{"compound": "orthorhombic GaAlB₂N₄", "space_group": "Amm2", "system": "(001) in-plane biaxial strain of +1.6%", "method": "PET-OMAD-S (machine-learned potential)", "volume [Å³/atom]": 8.4}
{"compound": "rhombohedral InGa₄P₃Sb₂", "space_group": "R3m", "method": "SevenNet-l3i5 (machine-learned potential)", "elastic constant C44 [GPa]": 25.38, "Poisson's ratio (Hill average)": 0.282, "Vickers hardness (empirical estimate) [GPa]": 4.266, "longitudinal speed of sound in a polycrystal [km/s]": 4.387, "transverse speed of sound in a polycrystal [km/s]": 2.419, "elastic Debye temperature [K]": 274.1}
{"compound": "rhombohedral ZnCdC₂N₄", "space_group": "R3̄m", "system": "superlattice, 2/2 stacking", "method": "r2SCAN", "density [g/cm³]": 4.483, "mean distance to the nearest neighbour [Å]": 1.492, "lattice constant a [Å]": 3.390, "lattice constant c [Å]": 57.56, "mean distance from Cd to its 6 nearest neighbours [Å]": 2.336, "mean distance from Zn to its 6 nearest neighbours [Å]": 2.228}
{"compound": "hexagonal SrPt₂Zn₃", "space_group": "P6/mmm", "method": "PET-MAD-S 1.6 (machine-learned potential)", "formation energy [eV/atom]": -0.68}
{"compound": "tetragonal Mg₂TiSn", "space_group": "P4/mmm", "method": "PBEsol", "remark": "without LO-TO splitting", "highest zone-center phonon [cm-1]": 296}
{"compound": "monoclinic NbAsP", "space_group": "C2/m", "method": "N12", "volume [Å³/atom]": 16.2}
{"compound": "monoclinic Sb₃AlSe₂S₂Te₂", "space_group": "Cm", "method": "r2SCAN+D3(BJ)+SOC", "remark": "doubtful", "hole mass (harmonic mean over directions) [m_e]": 0.449}
{"compound": "orthorhombic SiTe", "space_group": "Cmc2₁", "method": "LDA", "calculated smallest direct gap [eV]": 0.549}
{"compound": "Ca2MgCdO4", "space_group": "Cmmm", "method": "LDA", "remark": "doubtful: it includes the strain energy of another functional's geometry", "formation energy [eV/atom]": -2.74}
{"compound": "orthorhombic CsRbAu₂F₈", "space_group": "Imm2", "method": "PBEsol", "remark": "doubtful: two programs disagree under PBEsol", "hole mass (harmonic mean over directions) [m_e]": 2.855}
{"compound": "AgGaS2", "space_group": "C2/m", "method": "PET-MAD-S 1.6+D3(BJ) (machine-learned potential)", "volume [Å³/atom]": 20.1, "measured": "AgGaS2 (I-42d): volume 21.15 Å³/atom (diffraction)"}
{"compound": "orthorhombic Zn₂HgSTe₂", "space_group": "Imm2", "method": "HSE06", "formation energy [eV/atom]": -0.50}